Calculated properties

When Mo is calculated with PBE, the volume is 15.7 Å³ per atom. Measurements on it find a volume of 15.58 Å³/atom (diffraction).

When Sc₂AlN₃ (P3̄m1, No. 164) (ordered P3̄m1 structure with 33% unlike-atom pairs) is calculated with PBEsol, the volume is 10.2 Å³ per atom.

We ran MACE-MPA-0 (machine-learned potential) on ScVGa2 (Pmmm) and found that its volume is 16.3 Å³ per atom.

When zircon (ZrSiO₄) ((100) plane strained biaxially by +1%) is calculated with PET-OMAD-S (machine-learned potential), the volume is 11.1 Å³ per atom. As measured, unstrained ZrSiO4 (I41/amd) has a volume of 10.91 Å³/atom (diffraction).

We ran rev-vdW-DF2 on In₂Al₂P₃Sb (Amm2, No. 38) (Imm2 configuration) and found that its volume is 25.7 Å³ per atom.

We ran PBEsol on MnRuAs (P-62m) (+3% biaxial strain in the (0001) plane) and found that its volume is 14.5 Å³ per atom. Experimentally, unstrained MnRuAs (P-62m) has a volume of 14.76 Å³/atom (diffraction).

When PbMg₄SeTe₄ (R3m, No. 160) is calculated with PET-MAD-S 1.6 (machine-learned potential), the volume is 34.4 Å³ per atom.

When In₃Al₂BN₆ (P31m, No. 157) is calculated with PET-OMat-S (machine-learned potential), the volume is 12.3 Å³ per atom.

When SnSi₂O₆ (C222, No. 21) is calculated with PBEsol, the volume is 16.2 Å³ per atom.

We ran MACE-MPA-0+D3(BJ) (machine-learned potential) on tetragonal BiOCl (uniaxial [001] strain of +2%) and found that its volume is 18.8 Å³ per atom. In experiments on unstrained BiOCl (P4/nmm), the volume is 18.52 Å³/atom (diffraction).

When ZrO₂ (Pbcn, No. 60) is calculated with SCAN, the volume is 12.4 Å³ per atom. In experiments on ZrO2 (P21/c), the volume is 11.88 Å³/atom (diffraction).

We ran RPBE on HfTa₃C₄ (Pm3̄m, No. 221) (pressurized to 7.5 GPa) and found that its volume is 11.4 Å³ per atom.

We ran PBEsol on α-Si₃N₄ (P31c, No. 159) ((112̄0) plane strained biaxially by -1%) and found that its volume is 10.4 Å³ per atom. Experiment gives unstrained Si3N4 (P31c) a volume of 10.49 Å³/atom (diffraction).

When α-GeSe (Pnma) (-1.5% uniaxial strain along [001]) is calculated with rev-vdW-DF2, the volume is 23.5 Å³ per atom. Measurements on unstrained GeSe (Pnma) find a volume of 22.91 Å³/atom (diffraction).

When orthorhombic RuB₂ ((001) plane strained biaxially by +1.6%) is calculated with PBEsol, the volume is 9.1 Å³ per atom. Experimentally, unstrained RuB2 (Pmmn) has a volume of 8.97 Å³/atom (diffraction).

When β-SiC ((111) plane strained biaxially by -1%) is calculated with Tersoff (force field), the volume is 10.2 Å³ per atom. In experiments on unstrained SiC (F-43m), the volume is 10.35 Å³/atom (diffraction).